| crystal | symmetry | system | theory | remark | volume [Å³/atom] | lab value |
|---|---|---|---|---|---|---|
| InGa2N3 | I-4m2, tetragonal | - | DFT-PBEsol | - | 12.6 | - |
| Pb4ZnCuO6 | C2/m, monoclinic | - | DFT-PBEsol | - | 15.1 | - |
| K2CdTe2 | Ibam, orthorhombic | - | DFT-PBEsol | - | 37.3 | - |
| TaSi | Pnma | +1% uniaxial strain along [001] | r2SCAN+SOC | - | 15.2 | - |
| ordered TaAs0.75P1.25 | P1, triclinic | - | DFT (LDA) | - | 16.1 | - |
| Y2O2Se (yttrium oxyselenide) | P-3m1, trigonal | -3% uniaxial strain along [11-20] | DFT-PBEsol | - | 16.7 | - |
| Li2AlIrO4 | P2/m, monoclinic | -1% biaxial strain in the (100) plane | DFT-PBEsol | - | 8.8 | - |
| In3AlNAs3 | Cm, monoclinic | - | DFT-PBEsol | - | 23.0 | - |
| Zr2Ti3VO2 | Imm2, orthorhombic | -1.2% uniaxial strain along [010] | PET-MAD-S 1.6 (machine-learned potential) | - | 14.4 | - |
| MgPtCu4 | F-43m, cubic | - | EAM (force field) | - | 13.7 | - |
| HfFe4Au | F-43m | - | HISS | - | 14.8 | - |
| Pb3SnS2Se2 | Cmmm, orthorhombic | - | PET-MAD-S 1.6 (machine-learned potential) | - | 27.7 | - |
| Sr2AuSi | Amm2, orthorhombic | - | MACE-MPA-0 (machine-learned potential) | - | 29.6 | - |
| GeSb3 | R-3m, rhombohedral | - | DFT-PBEsol | - | 27.3 | - |
| CN | Pnnm | -4.5% biaxial strain in the (010) plane | PET-OMat-S (machine-learned potential) | - | 5.9 | - |
| Ge2HfN4 | R3m | - | PET-MAD-S 1.6 (machine-learned potential) | - | 11.1 | - |
| Rh3AgGa2 | P4/mmm, tetragonal | - | BEEF-vdW | - | 14.9 | - |
| half-Heusler ZrCoAs | - | -2.4% biaxial strain in the (001) plane | DFT-HSE06 | - | 15.5 | - |
| PbB2SnO6 | R-3, rhombohedral | - | LAK | - | 12.4 | - |
| MnFe2Al3 | Cmmm, orthorhombic | - | DFT-PBEsol | - | 14.4 | - |
| CsNa2LaI6 | R3, rhombohedral | - | WC | - | 44.2 | - |
| SrMn2NAs | Cmcm, orthorhombic | - | SevenNet-l3i5 (machine-learned potential) | - | 16.4 | - |
| ordered VSi0.75Ge0.25 | R3, rhombohedral | - | DFT (LDA) | - | 12.9 | - |
| Sn3Pb5O12 | P1 | +0.5% biaxial strain in the (001) plane | DFT-r2SCAN | - | 15.0 | - |
| CsCu2BiCl6 | R-3, rhombohedral | -1% uniaxial strain along [0001] | DFT (LDA) | - | 30.5 | - |
| NbVB2 | Amm2, orthorhombic | - | DFT-PBEsol | - | 10.1 | - |
| Sn5GeSiC3 | Cm, monoclinic | - | DFT-PBEsol | - | 19.9 | - |
| HfV2Si6 | C222, orthorhombic | - | DFT-r2SCAN | - | 13.7 | - |
| AgHg2InTe4 | I-42m, tetragonal | - | DFT-PBEsol | - | 33.8 | - |
| Ti | Fddd | - | GFN1-xTB (tight binding) | doubtful: it relaxed to a cell whose proportions differ from the given one's by over 8% | 18.7 | Ti (P63/mmc): volume = 17.66 Å³/atom (diffraction) |
| HfTe2S | P2_1/m, monoclinic | - | HSE06+D3(BJ) | - | 23.6 | - |
| LaYGa2In2 | P-3m1, trigonal | - | DFT-PBEsol | - | 23.5 | - |